Computed values

DFT-LDA run on AlB5N6 (Cm), V_B^{0} (site 5 of 5), periodic cell with 36 atoms (remark: doubtful: the moment doesn't fit the electron count, so bands are partly filled on this k-mesh) finished: total spin magnetic moment of the cell = 1.349 μB, highest spin moment of any atom = 0.517 μB
PBEsol+D3 run on gold (Fm-3m) finished: density of states within about 0.2 eV of the Fermi energy = 0.237 states/eV per atom, mean Fermi speed = 16.44 10⁵ m/s
SCAN run on HfZrNb2N4 (Pmm2) finished: density of states within about 0.4 eV of the Fermi energy = 0.361 states/eV per atom
DFT (PBE) run on BaSnS2 (P21/c), (010) surface, 12.5 Å film finished: valence band maximum below the vacuum level = 3.92 eV
DFT (PBEsol) run on AgCuAl2 (P4mm), (110) surface, 7.9 Å film finished: WF = 4.40 eV
DFT (PBEsol) run on PdCd3 (Pm-3m), (1 1 1) surface plane, d_slab = 9.6 Å finished: mean nearest-neighbour (NN) spacing = 2.829 angstrom, film thickness measured between the outermost atomic centers = 7.599 angstrom, shortest nearest-neighbor distance = 2.771 angstrom
r2SCAN meta-GGA run on Na4HgP2 (R-3m), Sn_P, substitution level 1/8 finished: lattice parameter along the a axis = 5.012 angstrom, c lattice constant = 25.97 angstrom, mean dopant–nearest-neighbour distance = 2.655 angstrom, relative change in volume per atom = 3.656 %
DFT (PBEsol) run on Rb3NbO8 (I-42m), F substituting for O (site 1 of 2), 1 in 16 finished: total spin magnetic moment of the cell = 1 μB, highest spin moment of any atom = 0.260 μB
r2SCAN meta-GGA run on Heusler LiAg2Sn, In_Sn, substitution level 1/8 finished: lattice parameter along the a axis = 6.615 angstrom, mean dopant-site bond length (CN = 8) = 2.847 angstrom, relative change in volume per atom = -0.367 %
DFT (PBE) run on rhombohedral CdB2ZrO6 (No. 148), Zn atom occupying a B lattice site, 1/8 substitution finished: lattice parameter along the a axis = 5.002 angstrom, c lattice constant = 15.96 angstrom, mean dopant-site bond length (CN = 3) = 1.918 angstrom, relative change in volume per atom = 1.558 %
DFT (PBEsol) run on Al3PAs2 (P3m1), (11-20) surface plane, d_slab = 7.9 Å finished: electron affinity χ = 4.40 eV
rSCAN run on lanthanum hexaboride (Pm-3m), V_La^{0}, periodic cell with 28 atoms finished: density of states within about 0.4 eV of the Fermi energy = 0.058 states/eV per atom
HSE06 hybrid DFT run on zinc blende copper monochloride, (1 1 0) surface plane, d_slab = 5.6 Å finished: electron affinity χ = 3.48 eV
DFT (PBEsol) run on Sn4GeSeTe4 (Cm) finished: lattice parameter along the a axis = 7.513 angstrom, lattice constant b = 4.338 angstrom, c lattice constant = 18.06 angstrom
PET-OMat-S (machine-learned potential) run on In4B4N4AsP3 (P3m1) finished: polycrystalline shear modulus in the Voigt-Reuss-Hill approximation = 70.23 GPa, VRH Young's modulus = 175.9 GPa, stiffness matrix element C11 = 219.7 GPa, stiffness matrix element C12 = 62.77 GPa, stiffness matrix element C13 = 48.34 GPa, stiffness matrix element C33 = 317.4 GPa
HSE06 hybrid DFT run on InAlN2 (I-42d), (1 1 0) surface plane, d_slab = 9.9 Å finished: valence band maximum below the vacuum level = 6.01 eV
DFT (PBE) run on wurtzite cadmium(II) selenide (P63mc), I_Se, 5.56% I doping finished: calculated widest band gap in the vicinity of the Fermi level = 0.512 eV, calculated electronic gap between occupied and empty levels = 0.000 eV; vs expt.: undoped CdSe (P63mc): band gap 1.7 eV (bulk)
rSCAN run on TeS3 (Im-3m) (remark: doubtful) finished: mean Fermi speed = 11.51 10⁵ m/s
HSE06@PBE run on Ga2SeS (P-3m1), two-dimensional crystal, 2 layers thick finished: electron affinity χ = 3.70 eV
DFT-LDA run on calcium molybdenum oxide (I41/a), (0 0 1) surface plane, d_slab = 11.1 Å finished: electron affinity χ = 4.34 eV
TPSS run on Pd2AuAgCu2Sn2 (Pm) finished: calculated energy gap = 0.00 eV
DFT (PBE) run on AgCuAl2O4 (P-6m2), Cu_Al^{0}, 32-atom supercell, referenced to the pure elements finished: E_f = 6.48 eV
PBE+D3(BJ) run on HfTaPtSe6 (Cm), two-dimensional crystal, 1L nanosheet (remark: doubtful) finished: density of states within about 0.2 eV of the Fermi energy = 0.426 states/eV per atom
DFT (PBEsol) run on Ga3N2As (P3m1) finished: density of states within about 0.4 eV of the Fermi energy = 0.125 states/eV per atom
DFT (PBE) run on In2GaAl3P6 (Cm) finished: bulk elastic modulus = 73 GPa
r2SCAN meta-GGA run on MgZn2O3 (P31m), Mg_Zn^{0} (site 2 of 2), periodic cell with 36 atoms finished: calculated widest band gap in the vicinity of the Fermi level = 2.093 eV, calculated electronic gap between occupied and empty levels = 2.093 eV; vs expt.: MgZn2O3 (alloy, P63mc): band gap 3.99 eV (film, optical transmission)
DFT (PBE) run on Pd6Ge2Si (P-62m), (10-10) surface plane, d_slab = 5.8 Å finished: surface energy = 1.24 J/m^2
r2SCAN+D3(BJ) run on W2SSe2Te (Cm), two-dimensional crystal, 1L nanosheet finished: cleavage energy = 0.45 J/m^2
DFT (PBE) run on CsKAgGaF6 (F-43m) (remark: doubtful: the cell and its end members may not have kept one structure) finished: E_mix (ref. Cs2AgGaF6 and K2AgGaF6, both Fm-3m) = 5.112 meV atom⁻¹
DFT (PBEsol) run on Y3AlF12 (Im-3m) finished: effective mass of electrons = 0.62 m_e
DFT (PBE) run on CdZnSSe (Pmm2), Al_Cd, substitution level 1/8 finished: substitution energy E_sub = 0.21 eV
PET-MAD-S 1.6 (machine-learned potential) run on In2AlAs3 (I-4m2), Hg_Al, substitution level 1/5 finished: substitution energy E_sub = 1.61 eV